B2 CoGa (Pm-3m) (+1.2% [001] uniaxial strain) was studied in BLYP, where its atomic volume equals 13 Å3/atom. In experiments on unstrained CoGa (Pm-3m), the volume is 11.92 Å³/atom (diffraction).

Within MVS, cubic ZrCuF6 is found to have a magnetic moment per atom of 0.1 μ_B/atom.

ZrTa4Mo (Amm2) (+1.5% biaxial strain in the (010) plane) was studied in CHGNet 0.3.0 (machine-learned potential), where its energy relative to the unstrained structure equals 2.871 meV atom⁻¹ and its average of the two in-plane principal stresses (tension taken as positive) equals 1.667 GPa.

MgLa3N (Pmmm) (ε_biax = -3% in the (010) plane) was studied in hybrid DFT (HSE06), where its atomic volume equals 27 Å3/atom.

Within PET-OMat-S (machine-learned potential), TiNi2Pd2Cu3 (P4mm) is found to have a minimum optical phonon frequency ω_min at the Γ point (imaginary modes negative) of 119.4 cm⁻¹.

Within MACE-MPA-0 (machine-learned potential), ZnFe3S4 (P-43m) (remark: not the ground state; without LO-TO splitting) is found to have a highest optical phonon frequency at Γ of 266 cm⁻¹.

MnCo2PtNi4 (P4/mmm) was studied in hybrid DFT (HSE06), where its magnetic moment per atom equals 1.5 μ_B/atom.

Within DFT-PBEsol, Y4Co2Sn5 (C2/m) (+1% biaxial strain in the (010) plane, other dimensions held) is found to have a calculated bandgap energy of 0.0 eV.

Ca3HfMn2O9 (P-3m1) (on the lattice of Sr3HfMn2O9) was studied in SCAN0, where its magnetic moment per atom equals 0.0 μ_B/atom.

ordered MgAuAs0.5Sb0.5 (P3m1) was studied in MACE-MPA-0 (machine-learned potential), where its atomic volume equals 22 Å3/atom.

Gd2Au2In (P4/mbm) was studied in HSE12s, where its calculated bandgap energy equals 0.0 eV.

Rb2LaInO4 (P2/m) was studied in SevenNet-l3i5+D3(BJ) (machine-learned potential), where its formation enthalpy equals -2.1 eV atom⁻¹.

Within r2SCAN+rVV10, Ge2Sn3ZnO6 (P4mm) is found to have a calculated bandgap energy of 1.0 eV.

Within r2SCAN+rVV10, CaPbSn2O6 (P4/mmm) (remark: doubtful: it includes the strain energy of another functional's geometry) is found to have a formation enthalpy of -2.0 eV atom⁻¹.

Within PET-MAD-S 1.6+D3(BJ) (machine-learned potential), Pd3Nb2S8 (P-3m1) is found to have a formation enthalpy of -0.7 eV atom⁻¹.

Within PBEsol+D3(BJ), BiTeF (P3m1) (remark: doubtful: it relaxed to a cell whose proportions differ from the given one's by over 8%) is found to have a formation enthalpy of -1.1 eV atom⁻¹.